We ran r²SCAN on a (10-10) film of Y3PtIn3Sn2 (about 13 Å thick (on the ordered crystal's own axes), with Si for the outermost Sn) and found that its work function is 3.32 eV.
We ran r²SCAN on SrSiO3 [Pm-3m] and found that its volume is 9.8 Å³/atom. Measurements on SrSiO3 (C2/c) find a volume of 14.92 Å³/atom (293 K, diffraction).
We ran rVV10 on NbPo2H [R3m] and found that its lowest optical phonon at the zone centre (negative if imaginary) is 73.92 cm⁻¹.
We ran HSE06 on the (11-20) AgNiS$_2$ surface [P6$_3$/mmc] (thickness t = 8.3 Å) and found that its work function is 5.13 eV.
When a neutral V$_{S}$ center (site 6 of 10) in TaMo$_4$S$_{10}$ [Cm] (30-atom simulation cell) is calculated with rVV10, the density of states within about 0.4 eV of the Fermi level is 0.296 states/eV per atom.
When the (10-10) MgScNi surface [P-62m] (thickness t = 12.1 Å) is calculated with PBEsol, the surface energy is 1.28 J/m2.
When the (1 0 1) TaNb$_4$Ga$_3$ surface [I4/mcm] (thickness t = 11.3 Å) is calculated with PBEsol, the calculated band gap is 0.00 eV.
When a neutral V$_{Zn}$ center (site 2 of 2) in Sr$_2$AuZn$_3$ [Fmmm] (36-atom supercell, referenced to the pure elements) is calculated with r²SCAN+SOC (remark: doubtful: it includes the strain energy of another functional's geometry), the formation energy is 0.77 eV.
When the (11-20) Ag$_3$Al surface [R-3m] (thickness t = 5.8 Å) is calculated with PBEsol, the surface energy is 1.14 J/m2.
We ran rev-vdW-DF2 on a neutral Si$_{Au}$ center in YAuSi [P-6m2] (36-atom simulation cell) and found that its density of states within about 0.4 eV of the Fermi level is 0.511 states/eV per atom.
When HfZr$_2$Zn$_3$ [P4/mmm] is calculated with r²SCAN-L, the density of states within about 0.2 eV of the Fermi level is 0.245 states/eV per atom.
We ran HSE06 on a neutral Cu$_{Pd}$ center in MgPd$_2$Cu [P4/mmm] (32-atom supercell, referenced to the pure elements) (remark: doubtful: it includes the strain energy of another functional's geometry) and found that its formation energy is 1.02 eV.
We ran r²SCAN on RbMoBr$_6$ [R-3m] and found that its net magnetic moment is 0.12 μB/atom.
We ran PBEsol on Zr4NO [I41md] and found that its lattice constant a is 7.583 Å, its lattice constant c is 6.525 Å, its density is 6.991 g/cm³, its mean distance to the nearest neighbour is 2.222 Å and its shortest distance between two atoms is 2.220 Å.
We ran r²SCAN on the (0 1 0) InAlBSb$_3$ surface [Cm] (thickness t = 4.2 Å) and found that its electron affinity is 3.70 eV.
When a neutral P$_{Al}$ center in ordered Ga$_{0.75}$Al$_{0.25}$P$_{0.25}$As$_{0.75}$ [Pmm2] (32-atom supercell, referenced to the pure elements) is calculated with r²SCAN, the formation energy is 3.32 eV.
When the (10-11) Pd$_2$Te$_3$ surface [R-3c] (thickness t = 5.8 Å) is calculated with HSE06, the density of states within about 0.2 eV of the Fermi level is 0.449 states/eV per atom.
We ran PBEsol on Al substituting for Cr in rock-salt CrN [Fm-3m] (25% Al) (remark: not the ground state) and found that its lattice constant a is 4.090 Å, its mean distance from the doped site to its 6 nearest neighbours is 2.045 Å and its change in volume per atom is 2.972 %.
When a Co$_{Ni}$ center (4-fold site) in CaLa$_2$Ni$_4$Ga$_2$ [C2/m] (1 in every 12 substituted) is calculated with r²SCAN, the lattice constant a is 10.26 Å, the lattice constant b is 4.151 Å, the lattice constant c is 8.240 Å, the mean distance from the doped site to its 4 nearest neighbours is 2.583 Å and the change in volume per atom is -0.167 %.
We ran TPSS on the (11-20) Ba$_2$SH$_2$ surface [P-3m1] (thickness t = 8.9 Å) (remark: doubtful: it includes the strain energy of another functional's geometry) and found that its surface energy is 0.47 J/m2.
When Fe substituting for Zn in Sc4ZnN3 [P63/mmc] (16.7% Fe) is calculated with SOGGA11, the density of states within about 0.4 eV of the Fermi level is 0.442 states/eV per atom, the spin polarisation near the Fermi level is -16.71 %, the net spin moment of the cell is 1.825 μB and the largest spin moment on one atom is 2.312 μB.
When a thin film exposing the (11-20) face of KZnP (slab thickness of about 10 Å, indexed in the ordered cell, K atoms nearest the surface replaced with Rb) is calculated with HSE06, the electron affinity is 1.99 eV.
When In substituting for Ta in C15 TaV2 [Fd-3m] (1 in 8) is calculated with HSEsol, the density of states within about 0.4 eV of the Fermi level is 0.691 states/eV per atom.
When the (0001) Sr$_3$MnN$_3$ surface [P6$_3$/m] (thickness t = 5.2 Å) is calculated with HSE06, the net magnetic moment is 0.14 μB/atom.
We ran r²SCAN on a W$_{Zr}$ center in Hf$_2$ZrC$_3$ [P-1] (1 in every 4 substituted) and found that its density of states within about 0.4 eV of the Fermi level is 0.174 states/eV per atom.
When a (111) film of DyAl3 (about 7 Å thick, with Li for the outermost Dy) is calculated with PBEsol (remark: doubtful), the net magnetic moment is 0.38 μB/atom.
We ran r²SCAN on a Zn$_{Ag}$ center (site 1 of 2) in Ag$_3$PSe$_4$ [I-42m] (1 in every 12 substituted) and found that its calculated gap between filled and empty levels is 0.000 eV.
We ran PET-OMat-S (machine-learned potential) on a neutral Zn$_{Cd}$ center in CdZn$_2$SeTe$_2$ [I-4m2] (30-atom supercell, referenced to the pure elements) and found that its formation energy is -0.07 eV.
When a Bi$_{Se}$ center in orthorhombic germanium monoselenide (1 in every 16 substituted) is calculated with r²SCAN+rVV10, the lattice constant a is 10.94 Å, the lattice constant b is 3.802 Å, the lattice constant c is 4.614 Å, the mean distance from the doped site to its 3 nearest neighbours is 2.795 Å and the change in volume per atom is 0.808 %.
When the (10-10) surface of In5Sn [R32] (6.6 Å film) is calculated with HSE06 (remark: doubtful: it includes the strain energy of another functional's geometry), the surface energy is 0.34 J/m2.
When a neutral V$_{Cu}$ center (9-fold site) in LaCu$_4$Ga$_6$ [P-6m2] (33-atom simulation cell) is calculated with BEEF-vdW, the density of states within about 0.4 eV of the Fermi level is 0.359 states/eV per atom.
We ran HSE06 on the (0 1 0) ordered In$_{0.4}$Al$_{0.6}$P$_{0.2}$As$_{0.8}$ surface [Cm] (thickness t = 8.2 Å) and found that its mean distance to the nearest neighbour is 2.443 Å, its distance between the film's outermost nuclei is 6.899 Å and its shortest distance between two atoms is 2.319 Å.